formula & symmetry & system & functional & remark & result & experiment \\
\hline
Nb$_2$Ru$_3$Cd intermetallic & P4/mmm & - & r²SCAN with the coupling to phonons & - & Sommerfeld coefficient γ in r2SCAN, with any correction for spin-orbit coupling 3.27 mJ/(mol K²) & - \\
NaCu2Te2 & P-3m1 & - & r²SCAN+rVV10 & - & net magnetic moment 0.0 μB per atom & - \\
gadolinium vanadium oxide (GdV$_2$O$_4$) & I4$_1$/amd & - & harmonic phonons in HSE06 (with PBEsol+U's Born charges) & - & highest phonon at Γ without the LO shift by HSE06 661 cm⁻¹; most imaginary phonon (negative, or 0 if there is none) by HSE06 -215 cm⁻¹; lowest optical phonon at Γ (negative if imaginary) by HSE06 -215 cm⁻¹; lowest phonon among the waves that double the cell (negative if imaginary) by HSE06 -164 cm⁻¹; top of the phonon spectrum by HSE06 667 cm⁻¹ & - \\
LaSb$_3$O$_9$ & Cmcm & - & r2SCAN meta-GGA & - & bulk modulus 150 GPa & - \\
copper cadmium aluminum sulfide (CuCdAlS$_3$) & Cm & - & r²SCAN+rVV10 & - & density 4.09 g/cm³; energy above competing phases 26 meV/atom; cohesive energy 3.95 eV/atom & - \\
LiSbS$_2$ & R-3 & - & r²SCAN with independent particles and HSE06's gap, at long wavelengths & - & long-wave birefringence by independent particles 0.198; long-wave refractive index by independent particles 2.95 & - \\
olivine-type Mn$_2$SiS$_4$ & Pnma & - & r2SCAN meta-GGA & - & density 3.21 g/cm³; energy above competing phases -6 meV/atom; cohesive energy 4.24 eV/atom & Mn2SiS4 (phase not stated): density = 3.157 g/cm³ (single crystal, orthorhombic, X-ray density) \\
Ta$_2$AsO$_6$F & Imma & - & r2SCAN meta-GGA & - & net magnetic moment 0.0 μB per atom & - \\
NbIBr$_2$Cl & C2/m & - & r²SCAN+rVV10 & - & lattice thermal conductivity in its best direction at 300 K by the Boltzmann equation in r2SCAN 3.43 W/(m K) & - \\
zinc indium selenide (ZnIn$_2$Se$_4$) & I-4 & - & Boltzmann equation in r²SCAN+rVV10 & - & share of the lattice thermal conductivity that is tunnelling between modes at 300 K by the Boltzmann equation in r2SCAN 1.32 %; ratio of the best direction's lattice thermal conductivity to the worst's at 300 K by the Boltzmann equation in r2SCAN 1.08; lattice thermal conductivity in its worst direction at 300 K by the Boltzmann equation in r2SCAN 4.74 W/(m K); mean width of the phonons, as a share of their frequency, at 300 K by the Boltzmann equation in r2SCAN 0.88 %; mean lattice thermal conductivity at 300 K by the Boltzmann equation in r2SCAN 4.88 W/(m K); mean lattice thermal conductivity in r2SCAN with dispersion forces at 300 K in grains of 20 nm 1.47 W/(m K) & - \\
ordered Hf$_{0.8}$Zr$_{0.2}$N(01-15) surface & R3m & - & r2SCAN meta-GGA & - & surface energy 2.1 J/m² & - \\
ZnSb2F8 & C2/m & - & optB86b-vdW & - & net magnetic moment 0.0 μB per atom & - \\
Li2B2S5 & C2/c & - & r²SCAN+rVV10 & - & bulk modulus 61 GPa & - \\
B20 RhSi & P213 & (110) surface & r2SCAN meta-GGA & - & work function 5.1 eV & - \\
strontium lanthanum oxide (SrLa$_2$O$_4$) & Pnma & - & HSE06 hybrid DFT & - & calculated least direct gap 4.85 eV; density 6.08 g/cm³; energy above competing phases 59 meV/atom & - \\
ordered In$_{0.5}$Al$_{0.5}$P(001) surface & P-4m2 & - & r2SCAN meta-GGA & - & surface energy 1.1 J/m² & - \\
Nb3Mo3SnGe & R3 & (01-12) surface & r2SCAN meta-GGA & - & surface energy 2.4 J/m² & - \\
thulium molybdenum oxide (TmMoO$_4$) & C2/c & - & r2SCAN meta-GGA & 4f moments left out & net magnetic moment 0.0 μB per atom & - \\
GeAs$_4$Te$_7$ & P-3m1 & - & r²SCAN+D4 & - & formation energy 0.0 eV per atom & - \\
Zr$_5$Al$_3$ intermetallic & I4/mcm & - & r2SCAN meta-GGA & - & formation energy -0.4 eV per atom & formation enthalpy = -384 kJ/mol (Knudsen effusion) \\
aluminum chromium oxide (AlCrO$_3$) & R-3 & - & r2SCAN meta-GGA & - & bulk modulus 245 GPa & - \\
scandium indium oxide (Sc$_2$InO) & P6$_3$/mmc & temperature: 300 & r2SCAN meta-GGA & - & share of the heat-carrying phonons' scattering that is by four-phonon collisions at 300 K by the Boltzmann equation in r2SCAN 9.7 %; free path beyond which half of the heat is carried at 300 K by the Boltzmann equation in r2SCAN 22.9 nm; rise in the lattice thermal conductivity in r2SCAN at 300 K with one isotope of each element 0.19 % & - \\
C54 TiSi2 & Fddd & - & r2SCAN meta-GGA & - & resistivity at 300 K of a square wire 8 nm wide in r2SCAN, with any correction for spin-orbit coupling 22.4 μΩ cm; Drude lifetime of the electrons at 300 K in r2SCAN, with any correction for spin-orbit coupling 15.5 fs; phonon-limited resistivity at 77 K by Ziman's formula 0.73 μΩ cm; plasma energy in r2SCAN, with any correction for spin-orbit coupling 5.32 eV; rise of the phonon-limited resistivity with temperature at 300 K in r2SCAN, with any correction for spin-orbit coupling 0.424 % per K; ratio of the highest to the lowest resistivity by direction in r2SCAN, with any correction for spin-orbit coupling 1.13 & - \\
K$_2$AgAu intermetallic & Amm2 & (111) surface & r2SCAN meta-GGA & - & surface energy 0.2 J/m² & - \\